Computed values

At the PET-OMat-S (machine-learned potential) level, FeTaO2Se2 (P2/m) (+1.5% uniaxial strain along [001], other dimensions held) shows a strain energy per atom of 1.784 meV per atom and a σ (uniaxial, tension positive) of 2.281 GPa.

At the PBEsol level, B2 ZnAu (Pm-3m, cubic) shows an average volume per atom of 15.2 A^3/atom. Measurements on it find a volume of 15.58 Å³/atom (diffraction).

According to LAK, HfSiO₄ (hafnium silicate) (Cmmm, orthorhombic) has an average volume per atom of 10.2 A^3/atom. As measured, HfSiO4 (I41/amd) has a volume of 10.73 Å³/atom (diffraction).

At the PBE level, AlGaScN₃ (I4mm, tetragonal) ((001) biaxial strain, ε = -3%) shows a calculated Eg^dir of 0.728 eV.

At the SevenNet-l3i5 (machine-learned potential) level, Pd₂ThSi₂ (I4/mmm, tetragonal) ((001) biaxial strain, ε = +2.4%) shows a minimum optical phonon frequency ω_min at the Γ point (imaginary modes negative) of 58.85 cm⁻¹.

At the PBEsol level, AlNaSi (P4/nmm, tetragonal) (+0.75% uniaxial strain parallel to [001]) shows a DOS near EF (about ±0.2 eV) of 0.143 states/eV per atom.

At the PBE+D3 level, rock-salt LaN (Fm-3m) shows an average volume per atom of 18.5 A^3/atom. When it is measured, the volume is 18.62 Å³/atom (diffraction).

At the PBE+rVV10L level, MnS₂ (manganese disulfide) (Fd-3m, cubic) shows a total magnetic moment per atom of 0.98 μB/atom.

According to PBE, ordered Sn₀.₂₅Ge₀.₇₅Te (R-3m, rhombohedral) ((10-10) biaxial strain, ε = +2.4%) has a strain energy per atom of 9.362 meV per atom and an average in-plane stress (tensile positive) of 2.077 GPa.

According to PBE, TiHfPb₂O₆ (Pmm2, orthorhombic) (remark: doubtful) has an effective mass of electrons of 1.18 m0.

At the PBEsol level, Co₂Al (Fd-3m, cubic) shows a total magnetic moment per atom of 0.77 μB/atom.

According to MACE-MPA-0 (machine-learned potential), Nb₂PbLi₂O₇ (I4/mmm, tetragonal) has an average volume per atom of 12.5 A^3/atom.